First-principles data

At the r2SCAN+rVV10 level, the (111) surface of Rh (Fm3̄m) shows an electron work function of 5.23 eV. Experiment gives it a work function of 5.4 eV (fcc, (111) face).
At the DFT (r2SCAN) level, GeSeS (P2₁/c) shows a cell volume per atom of 27.6 Å³/atom.
At the r2SCAN+U level, V₂B₂O₅ (P1̄) shows a cell volume per atom of 10.1 Å³/atom.
At the r2SCAN+rVV10 level, ScV₃O₉ (P2₁) shows a shear modulus of 70 GPa and a Young's modulus E of 180 GPa.
According to DFT (r2SCAN), the (331̄) surface of GaAl₂P₃ (Cc) has a surface energy γ of 1.00 J/m².
At the r2SCAN+rVV10 level, V4Ga2N (I41/amd) shows a cell volume per atom of 12.6 Å³/atom.
At the DFT (r2SCAN) level, orthorhombic PtGe shows a magnetic moment per atom of 0.00 Bohr magnetons per atom.
At the r2SCAN, harmonic level, MnPd₂ (Pnma) shows a min. optical phonon freq. at Γ (DFT-r2SCAN, neg. if imag.) of 62 1/cm, a r2SCAN wavenumber of the highest optical mode at Γ excluding the non-analytical term of 218 1/cm, a min. cell-doubling phonon freq. (r2SCAN, imaginary as negative) of 37 1/cm, a wavenumber of the largest imaginary mode at the r²SCAN level (written as negative, 0 if absent) of 0 1/cm, a highest r2SCAN phonon frequency of 227 1/cm and a r²SCAN mean phonon frequency of 150 1/cm.